Simulation summary

| Formula | Symmetry | Method | r2SCAN band gap without spin-orbit coupling [eV] | lab value |
|---|---|---|---|---|
| Rb2YbMgBi2 | No. 115 | DFT (r2SCAN) | 0.12 | - |
| C15H10ClFO3S | No. 2 | DFT (r2SCAN) | 3.50 | - |
| C8H19AlCl2N2 | No. 4 | DFT (r2SCAN) | 4.53 | - |
| RbSrHgBi | F-43m | DFT (r2SCAN) | 1.06 | - |
| KCa12Si4O18(SO4)2F | No. 166 | DFT (r2SCAN) | 4.97 | - |
| Na2ZrPoO6 | No. 148 | DFT (r2SCAN) | 1.65 | - |
| Cs2KSn2Br7 | No. 139 | DFT (r2SCAN) | 1.10 | - |
| Li3Mg2AuO6 | No. 12 | DFT (r2SCAN) | 2.32 | - |
| SrHTe | R3m | DFT (r2SCAN) | 2.75 | - |
| BaC2O2N2 | No. 167 | DFT (r2SCAN) | 5.07 | - |
| BiInS3 | No. 11 | DFT (r2SCAN) | 1.60 | BiInS3 (Pnma): band gap 1.3 eV (film, 500 nm, optical absorption) |
| Rb2BiHBr6 | No. 8 | DFT (r2SCAN) | 3.44 | - |